With HSE06+D3(BJ), we obtain for LuSiGeNbO8 in I-4m2 a calculated Eg (direct) of 4.865 eV.

With DFT-LDA, we obtain for Ru3Ge in Pm-3m a formation energy of 0.24 eV/atom.

With DFT-LDA, we obtain for In2AlP2As in P3m1 (pressurized to 6 GPa) a calculated band gap of 0.85 eV.

Calculations on GeC (germanium carbide) in P63/mmc with DFT-LDA (remark: doubtful: the gap is so narrow that the bands may be inverted) yield a directionally averaged hole effective mass (harmonic mean) of 0.397 mₑ.

Calculations on TaNbAsP in Imm2 ((001)-plane biaxial strain: +0.75%) with DFT (PBEsol) (remark: doubtful: the average over energy may be far from the value at the Fermi level itself, and can even change the other way) yield a DOS within ~0.2 eV of EF of 0.169 states/eV per atom.

With PET-OMAD-S (machine-learned potential), we obtain for wurtzite gallium nitride in P63mc ((0001)-plane biaxial strain: +1%) a volume per atom of 11.6 Å³/atom. As measured, unstrained GaN (P63mc) has a volume of 11.52 Å³/atom (diffraction).

With DFT (PBEsol), we obtain for LaYMn2O6 in P-3m1 a calculated band gap of 0.00 eV.

Calculations on AgTe2Se in I4/mmm (uniaxial [001] strain of -4.5%) with r2SCAN meta-GGA yield a mean transverse strain ε_trans of 1.547 %.